Calculated properties

Q: What does PBE give for Mg2VNi3Sb3 (P3m1)?
A: The cell volume per atom is 18.1 A^3/atom.

Task: estimate the r2SCAN result for Mn2Ni3Si3 (P6_3/mcm).
Answer: cell volume per atom 12.9 A^3/atom

Q: What does r2SCAN give for O6PbSr2Ti (P2_1/c)?
A: The cell volume per atom is 13.3 A^3/atom.

Task: estimate the r2SCAN result for NaLiO (P-62m).
Answer: cell volume per atom 9.9 A^3/atom

Q: What does r2SCAN+rVV10 give for sodium ozonide (Pmmn)?
A: The cell volume per atom is 13.0 A^3/atom.
Measurements on NaO3 (Imm2) find a volume of 13.33 Å³/atom (diffraction).

Task: estimate the r2SCAN result for Ba2CuO5Tc (Pmmm).
Answer: cell volume per atom 14.1 A^3/atom

Q: What does r2SCAN give for FNaRaS (P4/nmm)?
A: The cell volume per atom is 24.0 A^3/atom.

Task: estimate the r2SCAN+D4 result for Ge2O3Br2 (R-3).
Answer: cell volume per atom 23.4 A^3/atom

Q: What does r2SCAN give for Cs3Sb7 (P2_1/m)?
A: The cell volume per atom is 50.4 A^3/atom.

Task: estimate the PBE result for HoIn3 (Pm-3m).
Answer: cell volume per atom 24.9 A^3/atom
In the lab, it shows a volume of 23.91 Å³/atom (diffraction).

Task: estimate the HSEsol result for Cs2Te5 (Cmcm).
Answer: cell volume per atom 40.9 A^3/atom

Q: What does r2SCAN+D4 give for H2Cl2O5 (Cmc21)?
A: The cell volume per atom is 13.7 A^3/atom.

Q: What does PBE give for AuKSe2 (P4/mbm)?
A: The cell volume per atom is 29.2 A^3/atom.
Experimentally, AuKSe2 (P4/mbm) has a volume of 27.16 Å³/atom (diffraction).

Task: estimate the r2SCAN+rVV10 result for Cs3CoBr5 (I4/mcm).
Answer: cell volume per atom 37.5 A^3/atom
In the lab, Cs3CoBr5 (I4/mcm) shows a volume of 37.39 Å³/atom (diffraction).

Q: What does r2SCAN+rVV10 give for PdSe4 (P-1)?
A: The cell volume per atom is 25.9 A^3/atom.

Q: What does HSE06+D3 give for lutetium iodide (R-3)?
A: The cell volume per atom is 38.5 A^3/atom.

Task: estimate the r2SCAN result for C6IRb2 (P-3m1).
Answer: cell volume per atom 19.1 A^3/atom

Task: estimate the PBE result for Na5LiO3 (Cm).
Answer: cell volume per atom 13.8 A^3/atom

Task: estimate the r2SCAN+rVV10 result for Mn2Se4Sn (Cmmm).
Answer: cell volume per atom 22.6 A^3/atom

Q: What does r2SCAN give for beryllium fluoride (P6_1)?
A: The cell volume per atom is 13.0 A^3/atom.
As measured, BeF2 (P6222) has a volume of 12.43 Å³/atom (diffraction).

Q: What does r2SCAN+rVV10 give for KRbSe (F-43m)?
A: The cell volume per atom is 39.8 A^3/atom.

Task: estimate the r2SCAN result for BiLiRhSc (F-43m).
Answer: cell volume per atom 17.5 A^3/atom

Q: What does PBE give for CrF6KNi (P4_2/mmc)?
A: The cell volume per atom is 13.9 A^3/atom.

Task: estimate the r2SCAN result for Ir3Sc (P4/mmm).
Answer: cell volume per atom 15.1 A^3/atom

Q: What does PBE give for HSc2 (Pmc2_1)?
A: The cell volume per atom is 17.1 A^3/atom.

Q: What does r2SCAN give for NaPt2Cu3 (P6/mmm)?
A: The cell volume per atom is 15.4 A^3/atom.

Q: What does r2SCAN give for Rh5Si3 (Pbam)?
A: The cell volume per atom is 13.2 A^3/atom.

Task: estimate the r2SCAN+rVV10 result for F6NbV (R-3).
Answer: cell volume per atom 13.3 A^3/atom

Task: estimate the r2SCAN result for AlMnSi (I4mm) (spin polarization neglected).
Answer: cell volume per atom 11.9 A^3/atom

Task: estimate the r2SCAN+U result for MnNaNi2O6 (C2).
Answer: cell volume per atom 11.7 A^3/atom

Q: What does r2SCAN give for Ba3Ag (P63/mmc)?
A: The cell volume per atom is 56.3 A^3/atom.

Q: What does r2SCAN+U give for BaCr2F12 (R-3)?
A: The cell volume per atom is 14.5 A^3/atom.